Simulation summary

[GGA-PBE] gallium antimonide, Pb substituting for Ga (Pb_Ga), 1/16 substitution: lattice constant a = 6.270 Å, mean distance from the doped site to its 4 nearest neighbours = 2.953 Å, change in volume per atom = 2.703 %
[r²SCAN] Ge2SiC in P-4m2, P substituting for Si (P_Si), 1/8 substitution: lattice constant a = 3.578 Å, lattice constant c = 5.122 Å, mean distance from the doped site to its 4 nearest neighbours = 2.336 Å, change in volume per atom = -0.071 %
[GGA-PBEsol] WZ indium phosphide: lattice constant a = 4.149 Å, lattice constant c = 6.811 Å [lab value: InP (P63mc): a = 4.142, c = 6.801 Å (nanostructure, X-ray diffraction)]
[PBE+D3(BJ)] MgCdCl4 in C2/m: lattice constant a = 11.93 Å, lattice constant b = 3.730 Å, lattice constant c = 6.510 Å, density = 3.248 g/cm³, mean distance to the nearest neighbour = 2.542 Å, mean distance from Cd to its 6 nearest neighbours = 2.638 Å